compound, observed, functional, theoretical direct gap Eg^dir [eV], Z_VBM, Z factor at the conduction band edge, theoretical E_gap with SO coupling [eV], theoretical lowest direct energy gap with spin–orbit effects [eV]
double perovskite strontium yttrium niobate, "band gap = 3.9 eV (powder, diffuse reflectance)", GW (G0W0@r²SCAN), 5.44, 0.76, 0.80, 5.41, 5.43